Calculations on rubidium potassium oxide (RbKO) (#216) with hybrid DFT (HSE06) yield an average volume per atom of 24 Å³/atom. Calculations on calcium iron oxide (CaFe₂O₄) (#227) with r²SCAN+U+rVV10 yield an average volume per atom of 12 Å³/atom. Calculations on Na2CrF4 (P21/c) with DFT-PBE yield an average volume per atom of 14 Å³/atom. As measured, Na2CrF4 (P21/c) has a volume of 12.92 Å³/atom (diffraction). Calculations on La₂Y₄Se₉S₂ (#6) (no spin) with DFT (r2SCAN) yield an average volume per atom of 24 Å³/atom. With DFT-PBE, we obtain for lutetium tantalum oxide (LuTaO₄) (#4) an average volume per atom of 12 Å³/atom. In the lab, LuTaO4 (P2/c) shows a volume of 11.92 Å³/atom (diffraction). Calculations on potassium silver iodide (K₄AgI₃) (#221) with r²SCAN+rVV10 yield an average volume per atom of 43 Å³/atom. Calculations on scandium ruthenium silicide (ScRuSi) (#189) with DFT (r2SCAN) yield an average volume per atom of 15 Å³/atom. Calculations on tantalum nickel hydride (Ta₂NiH) (#140) with DFT (r2SCAN) yield an average volume per atom of 12 Å³/atom. With DFT (r2SCAN), we obtain for niobium platinum carbide (Nb₂PtC) (#194) an average volume per atom of 14 Å³/atom. With DFT (r2SCAN), we obtain for Ta4V2N3 (C2/m) an average volume per atom of 12 Å³/atom. Calculations on Y₃Sn intermetallic (#221) with DFT-PBE yield an average volume per atom of 28 Å³/atom. Calculations on calcium copper uranium oxide (Ca₂CuUO₆) (#10) with r²SCAN+U yield an average volume per atom of 12 Å³/atom. With DFT-PBE, we obtain for Zn₂NI (#62) an average volume per atom of 20 Å³/atom. With DFT-PBE, we obtain for silver barium lanthanum telluride (AgBaLaTe₃) (#63) an average volume per atom of 35 Å³/atom. Calculations on mercury nickel tungsten oxide (Hg₂NiWO₆) (#146) with DFT (r2SCAN) yield an average volume per atom of 14 Å³/atom. Calculations on CsBi intermetallic (#19) with HSE06+D3 yield an average volume per atom of 45 Å³/atom.